DFT results

Ti (Im-3m); LAK; average volume per atom: 18 Å3/atom; vs expt.: volume = 17.68 Å³/atom (298 K, diffraction)
monoclinic Cd1 Mg1 S4 Zn2 (Pm), (001) biaxial strain, ε = +1.5%; PET-MAD-S 1.6 (machine-learned potential); average volume per atom: 22 Å3/atom
CsTlCl3 (Fm-3m), -1% biaxial strain in the (001) plane; DFT-PBEsol; average volume per atom: 33 Å3/atom
tetragonal Bi1 Nd2 O2 (I4/mmm), (001) biaxial strain, ε = +1%; SevenNet-l3i5 (machine-learned potential); average volume per atom: 23 Å3/atom
cubic Cu7 Ni1 (Fm-3m); PET-OMat-S (machine-learned potential); average volume per atom: 12 Å3/atom
AgSn2 (I4/mmm); DFT-PBEsol; average volume per atom: 23 Å3/atom
rhombohedral As4 Ga8 N1 P3 (R3m), (0001) biaxial strain, ε = -0.75%; r2SCAN+D4; average volume per atom: 20 Å3/atom
orthorhombic Ca1 Hf1 O6 Sn1 Sr1 (Pmmm); DFT-PBE; average volume per atom: 14 Å3/atom